DFT results

r2SCAN+rVV10 predicts that the (110) surface plane of zincblende SiGe (5.9 Å layer with hydrogen surface passivation) has an IP of 4.86 eV.
DFT (PBE) gives the (11-20) surface of In2CO (space group R3m) (3.7 Å film) an IP of 5.03 eV.
DFT (PBE) gives the (010) surface of Cd2ZnSeTe2 (space group Imm2) (6.5 Å film) an IP of 5.06 eV.
DFT (PBE) gives the (001) surface plane of monoclinic hafnium oxide (space group P2$_{1}$/c, monoclinic) (5.2-Å-thick slab) an IP of 7.19 eV.
SCAN gives the (001) surface plane of α-cristobalite silica (space group P4$_{1}$2$_{1}$2, tetragonal) (8.9-Å-thick slab) an IP of 8.51 eV. As measured, SiO2 (amorphous) has an ionisation energy of 9.4 eV.
DFT (r2SCAN) predicts that a two-dimensional crystal of SbBr$_{3}$ (antimony tribromide) (space group C2/m, monoclinic) (4-layer stack) has an IP of 6.73 eV.
PBE+D3 gives a sheet of Sb2Se3 (space group Pnma) (2 layers) an IP of 4.94 eV. Measurements on Sb2Se3 (orthorhombic, Pbnm setting, Pnma) find an ionisation energy of 5.13 eV ((100) face, XPS valence band edge and secondary electron cut-off).
DFT (PBE) predicts that the (100) surface plane of NaCuO$_{2}$ (sodium cuprate(III)) (space group C2/m, monoclinic) (11.5-Å-thick slab) has an IP of 5.51 eV.
revPBE predicts that the (10-10) surface of Mg6SeTe5 (space group P-3m1) (3.6 Å film) has an IP of 4.23 eV.
HSE06@PBE predicts that a two-dimensional crystal of WSeS (tungsten sulfoselenide) (space group P-3m1, trigonal) (1L nanosheet) (remark: doubtful) has an IP of 5.28 eV.
rVV10 gives a two-dimensional crystal of GeSb$_{2}$SeTe$_{3}$ (space group R3m, rhombohedral) (1L nanosheet) (remark: doubtful) an IP of 5.88 eV.
SCAN predicts that a two-dimensional crystal of 3R-tungsten disulfide (space group R3m, rhombohedral) (2-layer stack) (remark: doubtful) has an IP of 5.54 eV. In experiments on WS2 (R3m), the ionisation energy is 5.74 eV (film, 1 layer).
DFT (PBEsol) predicts that a (101) slab of Bi$_{2}$O$_{2}$Te (bismuth oxytelluride) (around 8 Å in thickness, indices relative to the ordered structure's axes, outermost Bi exchanged for As) has an IP of 5.34 eV.
SCAN gives the (001) surface plane of anatase-type zirconia (space group I4$_{1}$/amd, tetragonal) (10.7-Å-thick slab) an IP of 6.19 eV.
PBE+D3(BJ) predicts that a sheet of monoclinic InSe (space group C2/m) (4 layers) has an IP of 5.42 eV.
PBE+D3 gives a two-dimensional crystal of Bi$_{2}$Te$_{3}$ (bismuth telluride) (space group R-3m, rhombohedral) (1L nanosheet) an IP of 5.46 eV. Experiment gives Bi2Te3 (R-3m) an ionisation energy of 5.3 eV (photoemission threshold).